Simulation summary

Within DFT-PBEsol, Hf<sub>2</sub>NbB<sub>4</sub> [Immm] is found to have an E<sub>form</sub> of -0.9 eV per atom. Au4InSb3 [Cmmm] was studied in DFT (r2SCAN), where its near-Fermi-level density of states (DOS, window half-width ≈ 0.2 eV) equals 0.449 states/eV per atom. Within AM05, Na<sub>2</sub>N<sub>2</sub>F [C2/m] is found to have an E<sub>form</sub> of -1.2 eV per atom. Within MACE-MPA-0 (machine-learned potential), Ca2AlSbO6 [Fm-3m] is found to have a G<sub>Hill</sub> of 97.73 GPa, an E<sub>VRH</sub> of 244.1 GPa, an elastic modulus C<sub>11</sub> of 276.6 GPa, an elastic modulus C<sub>12</sub> of 104.5 GPa, an elastic modulus C<sub>44</sub> of 106.4 GPa and a ν (Hill average) of 0.249. Ta<sub>4</sub>CrC<sub>4</sub> [I4/m] was studied in MACE-MPA-0 (machine-learned potential), where its lowest Γ-point phonon frequency excluding acoustic modes (imaginary reported as negative) equals 125.7 cm-1. Within DFT-PBEsol, K<sub>3</sub>SiF<sub>7</sub> [P4/mbm] is found to have an E<sub>form</sub> of -3.1 eV per atom. Within DFT (LDA), TiGaBr<sub>6</sub> [R-3] is found to have a lowest Γ-point phonon frequency excluding acoustic modes (imaginary reported as negative) of 62.64 cm-1. Within PET-OMat-S (machine-learned potential), In<sub>4</sub>Al<sub>2</sub>Sb<sub>3</sub>As<sub>3</sub> [P-4m2] ((001)-plane biaxial strain: +2.4%) is found to have a strain energy per atom of 6.847 meV atom⁻¹ and an average in-plane normal stress (+ tensile, − compressive) of 1.448 GPa. Within hybrid DFT (HSE06), CrMn<sub>2</sub>AlB<sub>4</sub> [Pmmm] is found to have a bulk elastic modulus of 288 GPa. Pb<sub>2</sub>SnHg<sub>2</sub>Se<sub>5</sub> [R3m] was studied in AM05 (remark: doubtful: it includes the strain energy of another functional's geometry), where its E<sub>form</sub> equals -0.4 eV per atom. Within PET-OMat-S (machine-learned potential), AuTaNbSb<sub>3</sub> [I2<sub>1</sub>2<sub>1</sub>2<sub>1</sub>] is found to have an E<sub>form</sub> of -0.1 eV per atom. ordered MgTiIrIn<sub>0.5</sub>Al<sub>0.5</sub> [P-4m2] ((001)-plane biaxial strain: -0.5%) was studied in LAK, where its onset energy of strong light absorption (abs. coeff. 10/μm) equals 1.590 eV, its 589 nm reflectivity equals 56.74 %, its refractive index at 589 nm equals 5.837, its k (589 nm) equals 2.689, its refractive index at 193 nm equals 1.456 and its k (193 nm) equals 2.451. Within DFT-PBEsol, Ag<sub>4</sub>CuIn<sub>3</sub> [P3m1] is found to have an E<sub>form</sub> of 0.1 eV per atom. Within MACE-MPA-0 (machine-learned potential), Ca<sub>2</sub>In [Cmc2<sub>1</sub>] (remark: doubtful: it relaxed to a cell whose proportions differ from the given one's by over 8%) is found to have an average volume per atom of 34 Å³ per atom. In experiments on Ca2In (Pnma), the volume is 32.53 Å³/atom (diffraction). Within MACE-MPA-0 (machine-learned potential), MnGaSi [Pnma] is found to have a G<sub>Hill</sub> of 77.01 GPa, an E<sub>VRH</sub> of 192.3 GPa, a ν (Hill average) of 0.249, an isotropic aggregate V<sub>P</sub> of 5.813 km/s, a speed of sound (shear waves, polycrystal) of 3.362 km/s and a θ<sub>D</sub>^el of 479.9 K. GaBN2 [R3m] was studied in PET-OMAD-S (machine-learned potential), where its average volume per atom equals 9 Å³ per atom.